DFT results

β-Sn3N4 (P6_3/m, No. 176) by HSE06@PBE => calculated band gap E_g 1.31 eV [observed: Sn3N4 (Fd-3m): band gap = 1.6 eV (powder, soft X-ray absorption and emission spectroscopy)]
CdPbTe2 (R3m, No. 160), atomically thin sheet, 2 layers by PBE+D3(BJ) => calculated band gap E_g 0.76 eV
ordered LiCd0.5Zn0.5P (R3m, No. 160), (11-20)-oriented surface, 6.3 Å film by PBE0@PBE => calculated band gap E_g 2.20 eV
K4Pb2P2BrCl (Immm) by PBE+D3 => calculated band gap E_g 0.00 eV